Calculated properties

orthorhombic La2OSe2 (Cmcm, no. 63) | SevenNet-l3i5+D3(BJ) (machine-learned potential) | Voigt–Reuss–Hill shear modulus: 29.60 GPa | aggregate Young's modulus Y (VRH): 78.22 GPa | maximum zone-centre phonon frequency ω_max of the modelled cell: 326.1 cm^-1 | polycrystalline Poisson's ratio ν (Hill average): 0.321 | polycrystalline longitudinal elastic wave velocity vl: 4.250 km s⁻¹ | S-wave velocity of the polycrystalline material: 2.181 km s⁻¹
tetragonal MoO3 (P4/nmm, no. 129) | PET-OMat-S (machine-learned potential) | Voigt–Reuss–Hill shear modulus: 61.23 GPa | aggregate Young's modulus Y (VRH): 147.8 GPa | elastic stiffness coefficient c11: 262.2 GPa | elastic stiffness coefficient c12: 137.2 GPa | elastic stiffness coefficient c13: 50.06 GPa | elastic stiffness coefficient c33: 51.21 GPa
monoclinic Ba2Ga2O5 (C2/m, no. 12) | MACE-MPA-0 (machine-learned potential) | Voigt–Reuss–Hill shear modulus: 41.17 GPa | aggregate Young's modulus Y (VRH): 106.0 GPa | maximum zone-centre phonon frequency ω_max of the modelled cell: 591.5 cm^-1 | polycrystalline Poisson's ratio ν (Hill average): 0.288 | polycrystalline longitudinal elastic wave velocity vl: 4.881 km s⁻¹ | S-wave velocity of the polycrystalline material: 2.663 km s⁻¹
Ca4Cu8SiGeAs6 (I-42m) | MACE-MPA-0 (machine-learned potential) | Voigt–Reuss–Hill shear modulus: 25.47 GPa | aggregate Young's modulus Y (VRH): 68.83 GPa | maximum zone-centre phonon frequency ω_max of the modelled cell: 252.1 cm^-1 | excess enthalpy over a mechanical mixture of P-4m2 Ca2Cu4GeAs3 and P-4m2 Ca2Cu4SiAs3: -1.206 meV per atom | polycrystalline Poisson's ratio ν (Hill average): 0.351 | polycrystalline longitudinal elastic wave velocity vl: 4.420 km s⁻¹
Ba2Sr4Te5S (P-1) | HSE06 | Voigt–Reuss–Hill shear modulus: 21.18 GPa | aggregate Young's modulus Y (VRH): 52.69 GPa | excess enthalpy over a mechanical mixture of C2/c BaSr2S3 and C2/c BaSr2Te3: 25.99 meV per atom | polycrystalline Poisson's ratio ν (Hill average): 0.244 | polycrystalline longitudinal elastic wave velocity vl: 3.635 km s⁻¹ | S-wave velocity of the polycrystalline material: 2.115 km s⁻¹
orthorhombic Ni5PdPt2 (Cmmm, no. 65) | MACE-MPA-0 (machine-learned potential) | Voigt–Reuss–Hill shear modulus: 81.60 GPa | aggregate Young's modulus Y (VRH): 216.1 GPa | maximum zone-centre phonon frequency ω_max of the modelled cell: 236.3 cm^-1 | excess enthalpy over a mechanical mixture of Cmmm Pt3Ni5 and Cmmm Pd3Ni5: -9.461 meV per atom | polycrystalline Poisson's ratio ν (Hill average): 0.324 | polycrystalline longitudinal elastic wave velocity vl: 4.948 km s⁻¹
tetragonal HfPd2Pt (P4/mmm, no. 123) | PET-MAD-S 1.6 (machine-learned potential) | Voigt–Reuss–Hill shear modulus: 77.49 GPa | aggregate Young's modulus Y (VRH): 202.2 GPa | elastic stiffness coefficient c11: 260.8 GPa | elastic stiffness coefficient c12: 141.4 GPa | elastic stiffness coefficient c13: 125.5 GPa | elastic stiffness coefficient c33: 250.2 GPa
RuNi3Cu2 (P3m1) | r²SCAN (remark: doubtful) | Voigt–Reuss–Hill shear modulus: 88.80 GPa | aggregate Young's modulus Y (VRH): 233.3 GPa | elastic stiffness coefficient c11: 361.7 GPa | elastic stiffness coefficient c12: 160.7 GPa | elastic stiffness coefficient c13: 120.0 GPa | elastic stiffness coefficient c33: 356.7 GPa
orthorhombic Co8Ni4TaTi2W (Fmm2, no. 42) | EAM (force field) | Voigt–Reuss–Hill shear modulus: 57.55 GPa | aggregate Young's modulus Y (VRH): 155.5 GPa | maximum zone-centre phonon frequency ω_max of the modelled cell: 340.9 cm^-1 | polycrystalline Poisson's ratio ν (Hill average): 0.351 | polycrystalline longitudinal elastic wave velocity vl: 5.050 km s⁻¹ | S-wave velocity of the polycrystalline material: 2.418 km s⁻¹
monoclinic Cu3Ni8 (C2/m, no. 12) | EAM (force field) | Voigt–Reuss–Hill shear modulus: 80.76 GPa | aggregate Young's modulus Y (VRH): 208.3 GPa | polycrystalline Poisson's ratio ν (Hill average): 0.290 | polycrystalline longitudinal elastic wave velocity vl: 5.523 km s⁻¹ | S-wave velocity of the polycrystalline material: 3.004 km s⁻¹ | Debye temperature from elastic constants: 446.8 K
monoclinic Fe2Mn5 (C2/c, no. 15) | PET-OMat-S (machine-learned potential) | Voigt–Reuss–Hill shear modulus: 106.9 GPa | aggregate Young's modulus Y (VRH): 260.3 GPa | polycrystalline Poisson's ratio ν (Hill average): 0.217 | polycrystalline longitudinal elastic wave velocity vl: 5.847 km s⁻¹ | S-wave velocity of the polycrystalline material: 3.514 km s⁻¹ | Debye temperature from elastic constants: 527.0 K
Ti2In (P63/mmc) | SevenNet-0 (machine-learned potential) | Voigt–Reuss–Hill shear modulus: 20.93 GPa | aggregate Young's modulus Y (VRH): 59.26 GPa | elastic stiffness coefficient c11: 160.9 GPa | elastic stiffness coefficient c12: 115.2 GPa | elastic stiffness coefficient c13: 86.54 GPa | elastic stiffness coefficient c33: 158.4 GPa
rhombohedral Ge3Se5Y8 (R-3m, no. 166) | PET-OMat-S (machine-learned potential) | Voigt–Reuss–Hill shear modulus: 41.28 GPa | aggregate Young's modulus Y (VRH): 102.9 GPa | elastic stiffness coefficient c11: 120.1 GPa | elastic stiffness coefficient c12: 35.33 GPa | elastic stiffness coefficient c13: 48.10 GPa | elastic stiffness coefficient c33: 105.0 GPa
monoclinic Cd3MgS2Te2 (Cm, no. 8) | r²SCAN | Voigt–Reuss–Hill shear modulus: 16.01 GPa | aggregate Young's modulus Y (VRH): 43.26 GPa | polycrystalline Poisson's ratio ν (Hill average): 0.351 | polycrystalline longitudinal elastic wave velocity vl: 3.799 km s⁻¹ | S-wave velocity of the polycrystalline material: 1.819 km s⁻¹ | Debye temperature from elastic constants: 197.7 K
tetragonal Fe2TiZr (P4/mmm, no. 123) | EAM (force field) | Voigt–Reuss–Hill shear modulus: 54.94 GPa | aggregate Young's modulus Y (VRH): 145.8 GPa | elastic stiffness coefficient c11: 182.1 GPa | elastic stiffness coefficient c12: 124.1 GPa | elastic stiffness coefficient c13: 121.8 GPa | elastic stiffness coefficient c33: 164.4 GPa
half-Heusler GeNiTi | SevenNet-0 (machine-learned potential) | Voigt–Reuss–Hill shear modulus: 33.37 GPa | aggregate Young's modulus Y (VRH): 92.88 GPa | elastic stiffness coefficient c11: 188.8 GPa | elastic stiffness coefficient c12: 120.0 GPa | elastic stiffness coefficient c44: 32.70 GPa | polycrystalline Poisson's ratio ν (Hill average): 0.392
trigonal CrMoN4Ti2 (P3m1, no. 156) | MACE-MPA-0 (machine-learned potential) | Voigt–Reuss–Hill shear modulus: 156.6 GPa | aggregate Young's modulus Y (VRH): 405.6 GPa | elastic stiffness coefficient c11: 551.0 GPa | elastic stiffness coefficient c12: 189.8 GPa | elastic stiffness coefficient c13: 212.6 GPa | elastic stiffness coefficient c33: 644.2 GPa
Cs2OsCl6 (Fm-3m) | MACE-MPA-0 (machine-learned potential) | Voigt–Reuss–Hill shear modulus: 4.15 GPa | aggregate Young's modulus Y (VRH): 10.55 GPa | elastic stiffness coefficient c11: 13.46 GPa | elastic stiffness coefficient c12: 4.76 GPa | elastic stiffness coefficient c44: 4.03 GPa | polycrystalline Poisson's ratio ν (Hill average): 0.270
hexagonal CrMo2N4W (P-6m2, no. 187) | PET-OMat-S (machine-learned potential) | Voigt–Reuss–Hill shear modulus: 197.0 GPa | aggregate Young's modulus Y (VRH): 486.0 GPa | elastic stiffness coefficient c11: 542.0 GPa | elastic stiffness coefficient c12: 180.7 GPa | elastic stiffness coefficient c13: 142.5 GPa | elastic stiffness coefficient c33: 735.5 GPa
Nb3W13 (Amm2) | MACE-MPA-0 (machine-learned potential) | Voigt–Reuss–Hill shear modulus: 134.1 GPa | aggregate Young's modulus Y (VRH): 355.1 GPa | maximum zone-centre phonon frequency ω_max of the modelled cell: 263.6 cm^-1 | polycrystalline Poisson's ratio ν (Hill average): 0.324 | polycrystalline longitudinal elastic wave velocity vl: 5.526 km s⁻¹ | S-wave velocity of the polycrystalline material: 2.818 km s⁻¹
Mg2GeO4 (R-3) | SevenNet-l3i5 (machine-learned potential) | Voigt–Reuss–Hill shear modulus: 30.21 GPa | aggregate Young's modulus Y (VRH): 82.16 GPa | elastic stiffness coefficient c11: 130.7 GPa | elastic stiffness coefficient c12: 83.67 GPa | elastic stiffness coefficient c13: 66.05 GPa | elastic stiffness coefficient c33: 191.5 GPa [experimental value: Mg2GeO4 (spinel, Fd-3m): shear modulus = 110 GPa (single crystal, 298 K)]
monoclinic Mg3N8W4Zn (C2/m, no. 12) | PET-OMAD-S (machine-learned potential) | Voigt–Reuss–Hill shear modulus: 170.6 GPa | aggregate Young's modulus Y (VRH): 418.8 GPa | maximum zone-centre phonon frequency ω_max of the modelled cell: 766.0 cm^-1 | excess enthalpy over a mechanical mixture of P63/mmc MgWN2 and P63/mmc ZnWN2: -4.420 meV per atom | polycrystalline Poisson's ratio ν (Hill average): 0.228 | polycrystalline longitudinal elastic wave velocity vl: 6.765 km s⁻¹
orthorhombic AsNa4PRb2 (Pmm2, no. 25) | r²SCAN | Voigt–Reuss–Hill shear modulus: 9.28 GPa | aggregate Young's modulus Y (VRH): 23.40 GPa | maximum zone-centre phonon frequency ω_max of the modelled cell: 224.1 cm^-1 | excess enthalpy over a mechanical mixture of Pmmn RbNa2P and Pmmn RbNa2As: 0.787 meV per atom | polycrystalline Poisson's ratio ν (Hill average): 0.261 | polycrystalline longitudinal elastic wave velocity vl: 3.399 km s⁻¹
Ga2AlInP3As (Cm) | HSE06 | Voigt–Reuss–Hill shear modulus: 46.89 GPa | aggregate Young's modulus Y (VRH): 117.4 GPa | excess enthalpy over a mechanical mixture of Cmm2 Ga2Al2P3As and Cmm2 Ga2In2P3As: 5.972 meV per atom | polycrystalline Poisson's ratio ν (Hill average): 0.252 | Vickers hardness HV from an empirical formula: 7.080 GPa | polycrystalline longitudinal elastic wave velocity vl: 5.807 km s⁻¹
HfTiPt2Se8 (C2) | rVV10 | Voigt–Reuss–Hill shear modulus: 17.06 GPa | aggregate Young's modulus Y (VRH): 44.28 GPa | polycrystalline Poisson's ratio ν (Hill average): 0.297
spinel CdIn2O4 | MACE-MPA-0 (machine-learned potential) | Voigt–Reuss–Hill shear modulus: 43.63 GPa | aggregate Young's modulus Y (VRH): 117.3 GPa | elastic stiffness coefficient c11: 162.1 GPa | elastic stiffness coefficient c12: 107.0 GPa | elastic stiffness coefficient c44: 59.41 GPa | polycrystalline Poisson's ratio ν (Hill average): 0.344
GdScO3 (P21/m) | PBEsol | Voigt–Reuss–Hill shear modulus: 48.36 GPa | aggregate Young's modulus Y (VRH): 120.9 GPa | maximum local spin moment: 6.851 μ_B | polycrystalline Poisson's ratio ν (Hill average): 0.250 | polycrystalline longitudinal elastic wave velocity vl: 4.892 km s⁻¹ | S-wave velocity of the polycrystalline material: 2.824 km s⁻¹ [experimental value: GdScO3 (Pnma): longitudinal speed of sound = 6.567 km/s, transverse speed of sound = 3.55 km/s (averaged as for a polycrystal, from the elastic constants)]
orthorhombic Hf3Pd4Si4 (Immm, no. 71) | PET-MAD-S 1.6 (machine-learned potential) | Voigt–Reuss–Hill shear modulus: 79.87 GPa | aggregate Young's modulus Y (VRH): 207.7 GPa | polycrystalline Poisson's ratio ν (Hill average): 0.300
tetragonal KTe2Tl (I4/mcm, no. 140) | vdW-DF-cx | Voigt–Reuss–Hill shear modulus: 13.79 GPa | aggregate Young's modulus Y (VRH): 34.05 GPa | elastic stiffness coefficient c11: 34.50 GPa | elastic stiffness coefficient c12: 15.55 GPa | elastic stiffness coefficient c13: 11.78 GPa | elastic stiffness coefficient c33: 46.00 GPa
Hf2Fe2Ir4Co3NiGa4 (Fmm2) | MACE-MPA-0 (machine-learned potential) | Voigt–Reuss–Hill shear modulus: 61.59 GPa | aggregate Young's modulus Y (VRH): 167.8 GPa | maximum zone-centre phonon frequency ω_max of the modelled cell: 233.3 cm^-1 | excess enthalpy over a mechanical mixture of P-4m2 HfFeIr2Co2Ga2 and P-4m2 HfFeIr2Ni2Ga2: 3.031 meV per atom | polycrystalline Poisson's ratio ν (Hill average): 0.363 | polycrystalline longitudinal elastic wave velocity vl: 4.694 km s⁻¹
monoclinic Ag2In2OS3 (Pm, no. 6) | r²SCAN | Voigt–Reuss–Hill shear modulus: 23.01 GPa | aggregate Young's modulus Y (VRH): 60.03 GPa | polycrystalline Poisson's ratio ν (Hill average): 0.305 | polycrystalline longitudinal elastic wave velocity vl: 3.794 km s⁻¹ | S-wave velocity of the polycrystalline material: 2.011 km s⁻¹ | Debye temperature from elastic constants: 245.1 K
monoclinic In2MgS2Te2 (C2, no. 5) | HSE06 | Voigt–Reuss–Hill shear modulus: 14.79 GPa | aggregate Young's modulus Y (VRH): 37.70 GPa | polycrystalline Poisson's ratio ν (Hill average): 0.275 | polycrystalline longitudinal elastic wave velocity vl: 3.294 km s⁻¹ | S-wave velocity of the polycrystalline material: 1.836 km s⁻¹ | Debye temperature from elastic constants: 193.8 K